{"compound": "ZrTiSe2Te2", "space_group": "P3m1", "method": "rev-vdW-DF2", "electronic density of states near the Fermi level (within about 0.4 eV) [states/eV per atom]": 0.425}
{"compound": "sanguite (KCuCl3)", "space_group": "P21/c", "system": "(010) surface, 13.7 Å film", "method": "HSE06", "remark": "not the ground state", "IP [eV]": 6.86}
{"compound": "AgCuF3", "space_group": "Pnma", "system": "(001) surface, 8.3 Å film", "method": "PBEsol", "work function Φ [eV]": 6.35}
{"compound": "Ta3MoSi2C6", "space_group": "P3m1", "system": "neutral antisite Si on the Mo sublattice, 48-atom cell", "method": "r²SCAN", "avg. 1NN radial relaxation around the defect (+ outward, − inward) [Å]": -0.134, "maximum atomic displacement in the host lattice [Å]": 0.177}
{"compound": "WSe3O12", "space_group": "R-3", "method": "r²SCAN", "hole eff. mass (directional harmonic avg.) [m₀]": 2.172, "energy of mixing ΔE_mix (reference states: WO3 and SeO3, both in space group R-3c) [meV/atom]": 1.270}
{"compound": "SnGe9Si2", "space_group": "P-4m2", "system": "neutral antisite Ge on the Sn sublattice, 48-atom cell, from the pure elements", "method": "LDA", "remark": "doubtful: it includes the strain energy of another functional's geometry", "energy of formation [eV]": -0.07}
{"compound": "GaS2", "space_group": "P-1", "system": "sheet, 2 layers", "method": "rSCAN", "calculated direct gap Eg,dir [eV]": 1.433}
{"compound": "Sc3Pd2Zn", "space_group": "P4/mmm", "system": "(110) surface, 4.7 Å film", "method": "r²SCAN+SOC", "work function Φ [eV]": 3.50}
{"compound": "NiAl5", "space_group": "I4/mcm", "system": "substitutional Sn on the Al site (10-fold site), 1 in 40", "method": "PBEsol", "electronic density of states near the Fermi level (within about 0.4 eV) [states/eV per atom]": 0.290}
{"compound": "Y2Co5Ni5", "space_group": "Pmmm", "system": "substitutional Pt on the Ni site (next to 4 Co and 4 Ni), 1 in 10", "method": "HSE06", "remark": "doubtful: the cells may be in different spin or electronic states, so their differences needn't come from the stated change", "substitution energy E_sub [eV]": -1.17}
{"compound": "In3Ga2PSb4 (010) surface", "space_group": "Imm2", "system": "8.8 Å film", "method": "PET-MAD-S 1.6 (machine-learned potential)", "surface formation energy [J m⁻²]": 0.51}
{"compound": "Au5Ag2In6Sb2", "space_group": "P1", "system": "substitutional Sn on the In site (site 4 of 6), 1 in 12", "method": "WC", "electronic density of states near the Fermi level (within about 0.4 eV) [states/eV per atom]": 0.326}
{"compound": "Cu3AgZn2Si2S8", "space_group": "P1", "method": "r²SCAN", "mean atomic volume [Å³/atom]": 18.6}
{"compound": "In3GaP2Sb2", "space_group": "Pm", "system": "neutral vacant Sb site (next to 1 Ga and 3 In), 32-atom cell, from the pure elements", "method": "PBEsol", "energy of formation [eV]": 0.77}
{"compound": "Cd3ZnSSe3", "space_group": "P3m1", "system": "substitutional Te on the Se site (site 2 of 3), 1 in 12", "method": "HSE06", "calculated largest energy gap near the Fermi level [eV]": 1.403, "calculated highest occupied to lowest unoccupied eigenvalue gap [eV]": 1.403}
{"compound": "HCoO2", "space_group": "R-3m", "system": "neutral vacant Co site, 64-atom cell", "method": "B1WC", "remark": "doubtful: the cell's symmetry or starting geometry may have kept it from a lower structure", "calculated largest energy gap near the Fermi level [eV]": 1.561, "calculated highest occupied to lowest unoccupied eigenvalue gap [eV]": 0.912, "max. atomic spin moment ms [Bohr magnetons]": 0.310}
{"compound": "CaPd2Au4", "space_group": "I4/mmm", "method": "r²SCAN-L", "remark": "doubtful: it includes the strain energy of another functional's geometry", "formation enthalpy [eV per atom]": -0.43}
{"compound": "Mg3CdO4", "space_group": "Pmn21", "system": "substitutional Cu on the Cd site, 1 in 4", "method": "BEEF-vdW", "total spin magnetic moment of the cell [Bohr magnetons]": 1, "max. atomic spin moment ms [Bohr magnetons]": 0.611}
{"compound": "Cs3RbCd2Pb2", "space_group": "Pm", "system": "neutral antisite Pb on the Cd sublattice, 32-atom cell, from the pure elements", "method": "PBEsol", "energy of formation [eV]": 0.31}
{"compound": "ZrPdAg", "space_group": "P63/mmc", "system": "neutral Pd-on-Zr antisite, 36-atom cell, from the pure elements", "method": "PET-OMat-S (machine-learned potential)", "remark": "doubtful: the cell's symmetry or starting geometry may have kept it from a lower structure", "energy of formation [eV]": 0.77}
{"compound": "MgYPd", "space_group": "P-62m", "method": "PBEsol", "electronic density of states near the Fermi level (within about 0.4 eV) [states/eV per atom]": 0.744}
{"compound": "MgCu2SiS2Se2 (110) surface", "space_group": "Fmm2", "system": "5.5 Å film", "method": "HSE06", "electron affinity [eV]": 3.75}
{"compound": "Ta4Mo", "space_group": "R-3m", "method": "LDA", "electronic density of states near the Fermi level (within about 0.2 eV) [states/eV per atom]": 1.101}
{"compound": "V4N3", "space_group": "I4/mmm", "system": "substitutional Ti on the vanadium site (5-fold site), 1 in 20", "method": "r²SCAN", "electronic density of states near the Fermi level (within about 0.4 eV) [states/eV per atom]": 0.602}
{"compound": "Ba2SrCaBi2", "space_group": "P-4m2", "method": "vdW-DF2", "mean atomic volume [Å³/atom]": 43.9}
{"compound": "C49 hafnium digermanide", "method": "rVV10", "remark": "doubtful: it includes the strain energy of another functional's geometry", "formation enthalpy [eV per atom]": -0.33}
{"compound": "In5GaAs2Sb4 (100) surface", "space_group": "C2", "system": "13.4 Å film", "method": "r²SCAN+D3(BJ)-ATM", "IP [eV]": 4.73}
{"compound": "Ru2ZnAl3 (110) surface", "space_group": "P4/mmm", "system": "8.8 Å film", "method": "r²SCAN", "surface formation energy [J m⁻²]": 1.74}
{"compound": "LaYO3 (lanthanum yttrium oxide)", "space_group": "R-3", "system": "(10-11) surface plane, 9.8 Å film", "method": "HSE06", "IP [eV]": 4.89}
{"compound": "Ba2AlNbO6 (barium aluminum niobate)", "space_group": "Fm-3m", "method": "optB88-vdW", "calculated largest energy gap near the Fermi level [eV]": 2.987, "calculated highest occupied to lowest unoccupied eigenvalue gap [eV]": 2.987}
{"compound": "V2Ni3 (001) surface", "space_group": "Cmcm", "system": "8.2 Å film", "method": "HSE06", "remark": "doubtful", "work function Φ [eV]": 4.39}
{"compound": "BaTiO3 (barium titanate)", "space_group": "C2/m", "method": "HSE06", "mean atomic volume [Å³/atom]": 16.5, "lab value": "BaTiO3 (R3m): volume = 12.83 Å³/atom (diffraction)"}